Calculated properties

Calculations on Ru4PdNi3Si4 [#6] (+0.5% uniaxial strain along [010]) with DFT (PBEsol) yield a computed energy band gap of 0.00 eV.
With DFT (r2SCAN), we obtain for HfTiO4 [#47] (+4.5% shear strain between [001] and [100]) a computed minimum vertical band gap of 2.269 eV.
Calculations on V2O5 [#65] (on the lattice of Ta2O5) with DFT (PBE) yield an electronic density of states near the Fermi level (within about 0.2 eV) of 0.361 states/eV per atom.
With DFT (PBE), we obtain for CsCl-type TiCo an electronic density of states near the Fermi level (within about 0.2 eV) of 0.954 states/eV per atom, an avg. Fermi velocity vF of 3.368 10⁵ m/s, a near-EF spin polarization of 36.28 % and a maximum atom-resolved spin moment of 0.912 μB.
With MACE-MPA-0 (machine-learned potential), we obtain for HgAl5 [#10] an incompressibility of 65 GPa.
Calculations on AgCuCl2 [#156] (+1.2% biaxial strain in the (0001) plane) with DFT (PBE) yield a lattice parameter a of 3.993 Å, a cell length c of 6.839 Å, a crystallographic density Dx of 4.261 g/cc, a ⟨dNN⟩ of 2.410 Å, a shortest center-to-vertex distance in the Ag coordination polyhedron of 2.568 Å and a maximum distance from Ag to its first-shell neighbors of 2.621 Å.
Calculations on Sr3ZrMoO7 [I4mm] with DFT (r2SCAN) yield a magnetic moment of 0.14 μ_B/atom.
Calculations on Sr2HfSnO6 [#225] (at 6 GPa) with optB88-vdW yield an average electron effective mass of 0.36 m_e.
Calculations on a sheet of WTe2 (+1.6% biaxial strain in its plane) with LAK yield an electron affinity (EA) of 3.84 eV.
Calculations on HgZn3S2Se2 [#8] (+0.75% uniaxial strain along [100]) with DFT (r2SCAN) yield a lattice parameter a of 27.24 Å, a lattice parameter b of 3.965 Å, a cell length c of 6.959 Å, a crystallographic density Dx of 5.662 g/cc, a ⟨dNN⟩ of 2.401 Å and a shortest center-to-vertex distance in the Hg coordination polyhedron of 2.519 Å.
Calculations on Sc2InN3 [P-3m1] with DFT (PBE) yield a total energy minus that of the C2/m configuration in which 44% of pairs are unlike of -5.281 meV/atom.
Calculations on MgSnZn2O4 [P-42m] with DFT (PBE) (remark: doubtful) yield an orientationally averaged effective hole mass (harmonic average) of 1.730 m_e.
With hybrid DFT (HSE06), we obtain for BaSrTi2O6 [#123] (-2.4% uniaxial strain along [100]) a computed energy band gap of 3.17 eV. When Ba0.5Sr0.5TiO3 (alloy, Pm-3m) is measured, the optical gap is 3.05 eV (film, spin-coated at 5500 rpm on Si, annealed at 850 C, Tauc plot from reflectance).
With hybrid DFT (HSE06), we obtain for KNaGa2Te4 [I422] (-1% uniaxial strain along [110]) a computed minimum vertical band gap of 1.312 eV.
With DFT (LDA), we obtain for TaPtSe4 [#10] an atomic volume of 21.3 A^3/atom.
Calculations on ZrTiO4 [#7] (-2.4% biaxial strain in the (010) plane) with DFT (PBEsol) yield a computed energy band gap of 2.87 eV. Experimentally, unstrained ZrTiO4 (alloy, Pbcn) has a band gap of 3.65 eV (diffuse reflectance at room temperature).
Calculations on Ti7NiSi8 [#6] with BLYP yield an electronic density of states near the Fermi level (within about 0.4 eV) of 0.586 states/eV per atom.
Calculations on Na2Mn2PAs [#99] (spins alternating (110) planes) with DFT (PBEsol) yield an atomic volume of 17.3 A^3/atom.
Calculations on ScPd3 [#221] (on the lattice of LaPd3) with DFT (PBE) yield a ⟨dNN⟩ of 2.991 Å and a ⟨dNN⟩ (Sc site, 12-fold coordination) of 2.991 Å.
With DFT (r2SCAN), we obtain for Hf3NbO8 [#38] (remark: doubtful: a missing or small moment may come from starting with too little spin, or none) an electronic density of states near the Fermi level (within about 0.4 eV) of 0.336 states/eV per atom.
Calculations on B5AlN6 [R3] (+2% uniaxial strain along [0001]) with GW (G₀W₀@PBEsol) yield a computed minimum vertical band gap of 7.130 eV.
With HSE06@PBE, we obtain for LiTaTeO6 [#74] a computed energy band gap of 4.16 eV.
With DFT (LDA), we obtain for Ni9In3C [#123] an electronic density of states near the Fermi level (within about 0.4 eV) of 0.778 states/eV per atom.
Calculations on CsY2CAs [P4mm] with DFT (PBEsol) yield an atomic volume of 33.6 A^3/atom.
Calculations on BiSbTe3 [#26] (-0.8% biaxial strain in the (001) plane) with PET-OMAD-S+D3(BJ) (machine-learned potential) yield a strain energy of 0.739 meV/atom and a half-trace of the in-plane stress tensor (compression negative) of -0.494 GPa.
Calculations on WMo3Se8 [#44] (+0.8% biaxial strain in the (010) plane) with PBE+D3(BJ) yield a lattice parameter a of 3.305 Å, a lattice parameter b of 25.39 Å, a cell length c of 5.726 Å, a crystallographic density Dx of 7.625 g/cc, a ⟨dNN⟩ of 2.534 Å and a shortest center-to-vertex distance in the W coordination polyhedron of 2.534 Å.
With DFT (r2SCAN), we obtain for In2GaN3 [#156] a θD from the mean sound velocity of 429.9 K.
Calculations on wurtzite ZnS (-0.8% biaxial strain in the (0001) plane) with DFT (PBE) yield a strain energy of 1.470 meV/atom and a half-trace of the in-plane stress tensor (compression negative) of -1.190 GPa.
Calculations on TiTaSiGe [Pmmm] with DFT (PBEsol) yield a lattice parameter a of 3.571 Å, a lattice parameter b of 4.606 Å, a cell length c of 7.544 Å, a crystallographic density Dx of 8.818 g/cc, a ⟨dNN⟩ of 2.579 Å and a shortest center-to-vertex distance in the Si coordination polyhedron of 2.566 Å.
Calculations on InAlO3 [#194] with DFT (PBE) yield a computed energy band gap of 2.19 eV.
With SevenNet-l3i5 (machine-learned potential), we obtain for Zr3Mo2VN6 [P3m1] (remark: without LO-TO splitting) a highest-frequency Γ mode without LO–TO splitting of 616 cm-1.
Calculations on a sheet of Cr3CoS4Br4 (+2.4% uniaxial strain along a shortest lattice vector, other dimensions held) with PET-OMat-S (machine-learned potential) yield a strain energy of 4.407 meV/atom and a uniaxial stress (tension positive) of 2.061 N/m.